Computed values

crystal & space group & case & theory & remark & result & experimental value \\
\hline
AuCu5Sn6 & P-31m & (11-20) surface, 3.6 Å film & DFT (r2SCAN) & doubtful & electronic density of states near the Fermi level (within about 0.2 eV) 0.450 states/eV per atom & - \\
TlLi$_3$ & Fm-3m & O$_{i}^{0}$, 32 atoms/cell & vdW-DF & - & electronic density of states near the Fermi level (within about 0.4 eV) 0.362 states/eV per atom & - \\
GaIn$_3$La$_4$O$_{12}$ & P-1 & - & DFT (PBEsol) & - & m$_e$* 0.50 m0 & - \\
Sn$_4$Ge$_3$C & P-43m & - & AM05 & doubtful: it includes the strain energy of another functional's geometry & ΔH$_f$ 0.4 eV/atom & - \\
HfFe$_2$F$_8$(110) surface & I-42m & thickness t = 7.0 Å & PBEsol+U & - & IP 6.5 eV & - \\
cuprite (Cu$_2$O) & - & As$_{Cu}$, on 1 of 16 sublattice sites & r²SCANh & doubtful: the run may have ended in a false, metastable or unconverged electronic or spin state & theoretical max. energy gap near E$_F$ 0.332 eV; theoretical E$_{gap}$ (HOMO-LUMO) 0.000 eV; net spin magnetisation per cell 0.500 Bohr magnetons; largest on-site spin moment 0.135 Bohr magnetons & undoped Cu2O (cubic, Pn-3m): band gap 2.17 eV (298 K) \\
ordered GaP$_{0.5}$As$_{0.5}$ & P1 & Sn$_{Ga}$ (site 3 of 4), +2% (010) biaxial strain ({110} of the parent cubic lattice), 1 out of 16 replaced & DFT (PBEsol) & doubtful & substitutional energy 1.3 eV & - \\
Ti$_8$C$_4$O$_3$ & C2/m & S$_{C}$ (site 3 of 3), on 1 of 8 sublattice sites & DFT (PBEsol) & - & electronic density of states near the Fermi level (within about 0.4 eV) 0.454 states/eV per atom & - \\
Cs2LiIrBr6 & P-3m1 & (11-20) surface, 7.4 Å film & TASK & - & IP 5.4 eV & - \\
GaHf$_5$ & Cmmm & - & DFT (PBEsol) & - & min. optical phonon freq. at Γ (imag. as negative) 73.82 cm⁻¹ & - \\
hexagonal TaB$_2$ & - & - & DFT (LDA) & - & electronic density of states near the Fermi level (within about 0.4 eV) 0.309 states/eV per atom & - \\
ε-TiO & - & Nb$_{Ti}$ (3-fold site), on 1 of 18 sublattice sites & DFT (r2SCAN) & doubtful: the average over energy may be far from the value at the Fermi level itself, and can even change the other way & electronic density of states near the Fermi level (within about 0.4 eV) 0.357 states/eV per atom & - \\
GaS & C2/m & - & r²SCAN+D3(BJ) & - & atomic volume 22 Å³/atom & GaS (P63/mmc): volume 21.57 Å³/atom (diffraction) \\
ordered In$_{0.875}$Al$_{0.125}$As & R3m & V$_{As}^{0}$ (site 7 of 8), 48 atoms/cell & r²SCAN+D3(BJ)-ATM & - & theoretical E$_{gap}$ (HOMO-LUMO) 0.000 eV & - \\
LiCl & P4$_2$/mnm & - & r²SCAN+D4 & - & atomic volume 21 Å³/atom & LiCl (Fm-3m): volume 17.00 Å³/atom (diffraction) \\
Ga$_3$PAsSb & P-4m2 & P$_{As}^{0}$, 24 atoms/cell & hybrid DFT (HSE06) & - & theoretical max. energy gap near E$_F$ 1.031 eV; theoretical E$_{gap}$ (HOMO-LUMO) 1.031 eV & - \\
Zn$_5$Pd$_4$Hf(101) surface & P4/mmm & thickness t = 6.0 Å & DFT (PBEsol) & - & theoretical band gap E$_g$ 0.0 eV & - \\
Au2SbF8 & C2/m & sheet, 2 layers & HSE06+D3(BJ) & doubtful: the k-mesh, or the interpolation on it, may be too coarse & electronic density of states near the Fermi level (within about 0.2 eV) 0.030 states/eV per atom & - \\
AgPdBa & P-6m2 & Pt$_{Ag}$, on 1 of 12 sublattice sites & r²SCAN+D3(BJ) & - & electronic density of states near the Fermi level (within about 0.4 eV) 0.339 states/eV per atom & - \\
Pd5Cu4 & I4/mmm & (101) surface, 13.4 Å film & r²SCAN+SOC & doubtful: it includes the strain energy of another functional's geometry & E$_{surf}$ 1.7 J/m2 & - \\
ordered Hf$_{0.5}$Ti$_{0.5}$Se$_2$ & P2/m & - & MS-PBEl & - & electronic density of states near the Fermi level (within about 0.4 eV) 0.180 states/eV per atom & - \\
MgSr$_2$H$_6$ & P-3m1 & - & DFT (r2SCAN) & - & ρ$_{calc}$ 3.145 g/cm³; avg. NN distance r$_{NN}$ 2.078 angstrom; lattice parameter a 5.469 angstrom; lattice parameter c 4.190 angstrom; average distance from Sr to its 12 nearest neighbors 2.654 angstrom & a = 5.561, c = 4.171 Å (293 K, powder diffraction) \\
Sn$_4$Pt & P4/nbm & - & DFT (PBEsol) & doubtful & electronic density of states near the Fermi level (within about 0.2 eV) 0.431 states/eV per atom & - \\
SrAg2Al2 & P4/nmm & (110) surface, 8.8 Å film & HSE12s & - & theoretical band gap E$_g$ 0.0 eV & - \\
VB3 & C2/m & (001) surface, 16.5 Å film & BLYP & doubtful: it includes the strain energy of another functional's geometry & E$_{surf}$ 2.7 J/m2 & - \\
Ti3Pt2NiSi3 & P3m1 & (11-20) surface, 6.1 Å film & DFT (r2SCAN) & - & avg. NN distance r$_{NN}$ 2.389 angstrom; z$_{max}$ − z$_{min}$ of the slab's atomic positions 4.242 angstrom; min. internuclear distance 2.289 angstrom & - \\
Re$_2$Mo$_3$S$_7$Te$_3$ & Cm & V$_{S}^{0}$ (site 4 of 7), 30 atoms/cell & rVV10 & - & electronic density of states near the Fermi level (within about 0.4 eV) 0.251 states/eV per atom & - \\
MnFeZrSi2 & I-4m2 & Mo substituting for Zr, 1 in 5 & DFT (r2SCAN) & - & electronic density of states near the Fermi level (within about 0.4 eV) 0.447 states/eV per atom; spin polarization P close to the Fermi level 8.64 %; net spin magnetisation per cell 25.52 Bohr magnetons; largest on-site spin moment 2.969 Bohr magnetons & - \\
TiNaCs$_2$Br$_6$ & Fm-3m & - & PET-OMat-S (machine-learned potential) & - & compression modulus 15 GPa & - \\
SrBa$_2$Si$_3$O$_9$ & R-3m & - & DFT (PBEsol) & - & theoretical band gap E$_g$ 3.9 eV & - \\
AlAu$_2$Zr & P6$_3$/mmc & - & MS-B86bl & - & theoretical band gap E$_g$ 0.0 eV & - \\
Ga$_3$InBP$_5$(11-20) surface & R3m & thickness t = 5.7 Å & hybrid DFT (HSE06) & doubtful: the cells may differ in a second way, such as a distortion that only some of them made, so their differences needn't come from the stated change & E$_{surf}$ 0.6 J/m2 & - \\